Simulation summary

Within PET-OMAD-S (machine-learned potential), Sr<sub>2</sub>H<sub>2</sub>ClBr (P4mm, tetragonal) is found to have a shear modulus (Hill average) of 21.11 GPa, a Young's modulus (Hill average) of 53.25 GPa, an elastic constant C11 of 72.92 GPa, an elastic constant C12 of 22.84 GPa, an elastic constant C13 of 28.44 GPa and an elastic constant C33 of 40.59 GPa. Within LDA, hexagonal Mg2Ni (P6222) (-1% uniaxial strain along [0001]) is found to have a computed band gap of 0.00 eV. MoCo<sub>9</sub> (P-6m2, hexagonal) was studied in PBEsol, where its density equals 9.512 g/cm³, its mean distance to the nearest neighbour equals 2.440 Å, its lattice constant a equals 2.511 Å, its lattice constant c equals 20.02 Å and its mean distance from the Co site to its 12 nearest neighbours equals 2.483 Å. Measurements on CdSe (P63mc) find a C33 of 84.3 GPa (hexagonal, single crystal, 298 K), a C44 of 13 GPa (hexagonal, 298 K, ultrasound), a Poisson's ratio of 0.37, a longitudinal speed of sound of 3.86 km/s (300 K), a transverse speed of sound of 1540 m/s (hexagonal, class 6mm, piezoelectrically stiffened shear mode v4D) and a Debye temperature of 182 K. hexagonal cadmium(II) selenide was studied in PBE, where its elastic constant C33 equals 74.40 GPa, its elastic constant C44 equals 12.73 GPa, its Poisson's ratio (Hill average) equals 0.353, its longitudinal speed of sound in a polycrystal equals 3.498 km/s, its transverse speed of sound in a polycrystal equals 1.669 km/s and its elastic Debye temperature equals 179.7 K. BaTlSiH (P3m1) was studied in PET-OMat-S (machine-learned potential), where its energy of formation equals -0.18 eV per atom. Li<sub>4</sub>GaBSb<sub>2</sub> (R-3m, rhombohedral) (at p = 1.5 GPa) was studied in PBE, where its density of states within about 0.4 eV of the Fermi level equals 0.224 states/eV per atom. Within PBE, Ta<sub>2</sub>NbN<sub>3</sub> (Pmc2<sub>1</sub>, orthorhombic) ((100) biaxial strain, ε = +1.5%) is found to have a density of states within about 0.4 eV of the Fermi level of 0.127 states/eV per atom, an energy relative to the unstrained cell of 10.06 meV/atom and a mean in-plane stress, positive in tension of 9.293 GPa. In the lab, Sb (R-3m) shows a = 4.307, c = 11.273 Å (A7, 299 K) and a density of 6691 kg/m³, or 6.691 g/cm³ (293 K). rhombohedral Sb (R-3m) was studied in PBEsol, where its lattice constant a equals 4.327 Å, its lattice constant c equals 11.05 Å, its density equals 6.770 g/cm³, its mean distance to the nearest neighbour equals 2.931 Å and its shortest distance from Sb to another atom equals 2.931 Å. ordered Cd<sub>0.75</sub>Zn<sub>0.25</sub>Se (P3m1, trigonal) (+4.5% [11-20] uniaxial strain) was studied in PBEsol, where its hole mass (harmonic mean over directions) equals 0.167 m_e, its energy relative to the unstrained cell equals 7.138 meV/atom and its uniaxial stress, positive in tension equals 1.936 GPa. Within PBE, ordered Ga<sub>0.5</sub>Al<sub>0.5</sub>N (P3m1, trigonal) is found to have a volume of 11.4 Å³ per atom. Within PBEsol, Mn3Co6Ga2Sn (P-3m1) (on the lattice of Mn3Co6Ga2Ge) is found to have a mean distance to the nearest neighbour of 2.388 Å and a mean distance from the Sn site to its 8 nearest neighbours of 2.483 Å. La<sub>4</sub>Mn<sub>3</sub>FeSi<sub>4</sub> (Pmm2, orthorhombic) was studied in WC, where its density of states within about 0.4 eV of the Fermi level equals 0.843 states/eV per atom, its spin polarisation near the Fermi level equals -37.04 % and its largest spin moment on one atom equals 1.956 μB. yttrium monoarsenide (YAs) (Fm-3m, cubic) (in the unit cell of YSb) was studied in PET-OMat-S (machine-learned potential), where its shear modulus (Hill average) equals 31.75 GPa, its Young's modulus (Hill average) equals 69.99 GPa, its elastic constant C11 equals 63.84 GPa, its elastic constant C12 equals 12.08 GPa and its elastic constant C44 equals 36.39 GPa. NaLiSb<sub>2</sub>Se<sub>4</sub> (Pmm2, orthorhombic) (-1% [001] uniaxial strain) was studied in r2SCAN (remark: doubtful), where its mean electron mass equals 0.06 electron masses. Within PBE, ordered Mg<sub>0.75</sub>Zn<sub>0.25</sub>O (P-43m, cubic) is found to have a volume of 12.2 Å³ per atom. TaNiAl<sub>2</sub> (I-4m2, tetragonal) (+2% [110] uniaxial strain) was studied in rSCAN, where its density of states within about 0.2 eV of the Fermi level equals 0.719 states/eV per atom and its mean Fermi velocity equals 3.306 10⁵ m/s. bismuth(III) chloride (BiCl<sub>3</sub>) (Pm-3m, cubic) ((001) biaxial strain, ε = +2%) was studied in PET-MAD-S 1.6 (machine-learned potential), where its energy relative to the unstrained cell equals 8.799 meV/atom and its mean in-plane stress, positive in tension equals 1.694 GPa. As measured, MgMoO4 (C2/m) has an optical gap of 4.97 eV (the energy at which the edge's Urbach tails converge, from 100 to 500 K, by optical absorption, on a single crystal). Within r2SCAN0, magnesium molybdate (MgMoO<sub>4</sub>) (Cmcm, orthorhombic) is found to have a computed smallest direct gap of 6.482 eV. Within PBEsol, InAl<sub>2</sub> (P-3m1, trigonal) is found to have an energy of formation of 0.15 eV per atom. titanium(IV) oxide(B) (C2/m, monoclinic) ((001) biaxial strain, ε = -0.8%) was studied in Buckingham (force field), where its energy relative to the unstrained cell equals 1.876 meV/atom and its mean in-plane stress, positive in tension equals -3.197 GPa. ordered Sc<sub>0.75</sub>In<sub>0.25</sub>N (I4/mmm, tetragonal) was studied in PBE, where its shear modulus (Hill average) equals 128.9 GPa, its Young's modulus (Hill average) equals 314.7 GPa, its elastic constant C11 equals 331.2 GPa, its elastic constant C12 equals 116.4 GPa and its elastic constant C13 equals 117.9 GPa. Within PET-OMAD-S+D3(BJ) (machine-learned potential), Cu<sub>2</sub>CaSnSe<sub>4</sub> (I-42m, tetragonal) (remark: doubtful: it relaxed to a cell whose proportions differ from the given one's by over 8%) is found to have an energy of formation of -0.55 eV per atom. Within PET-OMat-S (machine-learned potential), Pd<sub>2</sub>AgCu (Fm-3m, cubic) (remark: without LO-TO splitting) is found to have a top optical phonon of 192 cm⁻¹. PbGe3Te4 (Pm) was studied in r2SCAN+rVV10, where its energy of formation equals -0.12 eV per atom. Mg<sub>3</sub>ZnSi<sub>2</sub>O<sub>8</sub> (R-3m, rhombohedral) was studied in AM05, where its mean electron mass equals 0.34 electron masses. scandium orthoaluminate (ScAlO<sub>3</sub>) (R3m, rhombohedral) was studied in PBEsol, where its computed band gap equals 3.92 eV. Fe<sub>3</sub>NiN (Pm-3m, cubic) (under uniaxial strain of +1.5% in the [110] direction, other dimensions fixed) was studied in BLYP (remark: doubtful: it includes the strain energy of another functional's geometry), where its energy relative to the unstrained cell equals -14.87 meV/atom. Within SevenNet-l3i5 (machine-learned potential), LuTi<sub>2</sub>S<sub>4</sub>I (P4/mmm, tetragonal) is found to have an energy of formation of -1.32 eV per atom. Ti<sub>3</sub>Ta<sub>2</sub>Ru<sub>4</sub>Cu (P4mm, tetragonal) was studied in PBEsol, where its volume equals 14.6 Å³ per atom. Within revTPSS, Ge<sub>8</sub>S<sub>3</sub>Se<sub>3</sub>Te<sub>2</sub> (Pm, monoclinic) is found to have a hole mass (harmonic mean over directions) of 0.316 m_e. Within PET-OMAD-S (machine-learned potential), ordered Sn<sub>0.2</sub>Si<sub>0.8</sub>C (P3m1, trigonal) ((0001) biaxial strain, ε = -0.8%) is found to have an energy relative to the unstrained cell of 2.342 meV/atom and a mean in-plane stress, positive in tension of -4.084 GPa. Experimentally, unstrained GaSe (R3m) has a band gap of 2.0 eV. Within r2SCAN, gamma-gallium monoselenide (R3m, rhombohedral) ((0001) biaxial strain, ε = -1.2%) is found to have a computed smallest direct gap of 1.786 eV.